Simulation summary

PBE gives L10 PtZn (under biaxial strain of -2.4% in the (001) plane) an electronic density of states near the Fermi level (within about 0.2 eV) of 0.249 states/eV per atom and a mean magnitude of the group velocity on the Fermi surface of 10.99 10⁵ m/s.

In the lab, CoP (Pnma) shows a formation enthalpy of -35 kcal/mol (298 K). PBEsol gives CoP (P6̄m2) an E_form of -0.44 eV/atom.

As measured, unstrained SrTiO3 (perovskite, Pm-3m) has a band gap of 3.3 eV. LDA predicts that cubic SrTiO₃ (Pm3̄m) (+1.5% uniaxial deformation along [111], cell otherwise fixed) has a computed E_gap of 1.80 eV.

r2SCAN+D3(BJ) gives Cd6SSe5 (R3) an E_form of -0.75 eV/atom.

LDA predicts that YAl₂ (Fd3̄m) has a V/N of 19.3 Å3/atom.

PBE gives SrMgTe₄ (P2₁/c) (remark: doubtful) a conduction-band effective mass of 0.53 m0.

SevenNet-l3i5 (machine-learned potential) gives Sr₂MnFeO₆ (P4/mmm) a V/N of 11.9 Å3/atom.

PBE gives InGaAsSb (R3m) (at 4 GPa) a change in cell volume of -6.978 %.

PBEsol gives B₄N₃P (Cm) (under biaxial strain of +1.5% in the (001) plane) a conduction-band effective mass of 0.43 m0.

PBEsol gives In₄SiO₈ (C2/m) (at 1.5 gigapascals) (remark: doubtful) a hole effective mass (harmonic mean over directions) of 3.566 m0.

GW (G₀W₀@LDA) predicts that Ga2AlP3 (P3m1) (+2% biaxial strain in the (0001) plane) has a computed E_gap of 2.02 eV.

r2SCAN predicts that W₃MoO₁₂ (I4mm) (under biaxial strain of +1.5% in the (100) plane) has a computed min. direct gap of 0.677 eV.

PBE predicts that TiSiC2 (P63mc) (+3.38% shear strain between [1-100] and [0001]) has a hole effective mass (harmonic mean over directions) of 0.611 m0, an energy relative to the unstrained structure of 2.266 meV/atom and a τ of 1.807 GPa.

GFN1-xTB (tight binding) predicts that CoNiSi₄ (P4/mmm) ((001)-plane biaxial strain: -4.5%, cell clamped out of plane) has an energy relative to the unstrained structure of 57.58 meV/atom and an average in-plane normal stress (+ tensile, − compressive) of -16.36 GPa.

In experiments on Cd0.75Hg0.25Te (alloy, F-43m), the optical gap is 1.15 eV (film, electrodeposited as x = 0.72, annealed at 300 C with Hg loss, optical absorption). HSE06@PBE predicts that Cd₃HgTe₄ (Pm) (-3% uniaxial deformation along [010]) has a computed E_gap of 0.81 eV.

PBEsol gives Cd₂PI (P3m1) (+3% uniaxial deformation along [112̄0]) a V/N of 31.2 Å3/atom.

Experimentally, GeO2 (P42/mnm) at ambient pressure has an electronic permittivity of 4.4 (along c). Experimentally, GeO2 (tetragonal, rutile, P42/mnm) at ambient pressure has a refractive index of 2.05. PBE gives rutile GeO₂ (at 5 gigapascals) a lowest q = 0 optical phonon frequency ν_opt (minus sign if imaginary) of 142.0 cm⁻¹, an average high-frequency dielectric constant of 4.474 and an isotropically averaged refractive index n(λ → ∞) of 2.115.

PBE+D3(BJ) predicts that Janus SnSSe has a hole effective mass (harmonic mean over directions) of 0.708 m0.

PET-OMat-S (machine-learned potential) gives AgAuPdSn (Pm) a V/N of 18.4 Å3/atom.

PET-OMAD-S (machine-learned potential) gives HgIn₅ (P6̄m2) (remark: without LO-TO splitting) an ω_max(Γ) of 106 cm⁻¹.

PBEsol predicts that ZnCdSSe (Pm) (-1% uniaxial deformation along [010]) has a conduction-band effective mass of 0.10 m0.

PBE+D3(BJ) predicts that PbHfCSn (Pmm2) has a density of 9.252 g/cm3, an average nearest-neighbour interatomic distance of 2.366 Å, a length of lattice vector a of 3.454 Å, a b-axis length of 3.625 Å, a unit-cell edge length c of 7.402 Å and a mean distance between the hafnium site and the 2 closest atoms of 2.125 Å.

PBEsol gives MgSnPAs (R3m) a V/N of 26.2 Å3/atom.

MACE-MPA-0 (machine-learned potential) gives LaScO₃ (P3̄m1) an E_form of -3.47 eV/atom.

PBE+D3(BJ) predicts that Mo₃ReS₆Se₂ (P3m1) (under biaxial strain of +4.5% in the (0001) plane) (remark: doubtful) has an electronic density of states near the Fermi level (within about 0.4 eV) of 0.291 states/eV per atom.

LDA predicts that In₂SbBi (P4mm) (under biaxial strain of +2.4% in the (110) plane) (remark: doubtful) has an electronic density of states near the Fermi level (within about 0.2 eV) of 0.271 states/eV per atom and an energy relative to the unstrained structure of 6.047 meV/atom.

AM05 predicts that CoIn₃ (P4₂/mnm) ((001)-plane biaxial strain: +1.5%, cell clamped out of plane) has an electronic density of states near the Fermi level (within about 0.4 eV) of 0.471 states/eV per atom.

Experiment gives PtSn4 (Ccce) a = 6.418, b = 11.366, c = 6.384 Å (orthorhombic PtSn4, Ccce setting, diffraction refinement, on the paper's own axes). PBEsol predicts that PtSn4 (Ccce) has a length of lattice vector a of 6.425 Å, a b-axis length of 11.36 Å, a unit-cell edge length c of 6.420 Å, a density of 9.492 g/cm3 and an average nearest-neighbour interatomic distance of 2.787 Å.

PBEsol predicts that Sc₄InN₅ (R3̄m) (shear strain of +1.12% between the [0001] and [11̄00] directions) has an average nearest-neighbour interatomic distance of 2.233 Å, a minimum first-shell coordination distance d_min of In of 2.281 Å and a maximum first-shell bond length around indium of 2.313 Å.

r2SCAN gives Cu₂ZnSnO₄ (P3̄m1) a net magnetic moment μ of 0.07 μB per atom.

rev-vdW-DF2 predicts that CuBiH4 (Cmmm) has a length of lattice vector a of 6.310 Å, a b-axis length of 7.033 Å, a unit-cell edge length c of 3.045 Å, a density of 6.798 g/cm3, an average nearest-neighbour interatomic distance of 1.770 Å and a minimum first-shell coordination distance d_min of Cu of 1.607 Å.

HSE06 gives V2Te3 (R-3) (on the lattice of Cr2Te3) a computed E_gap of 0.00 eV.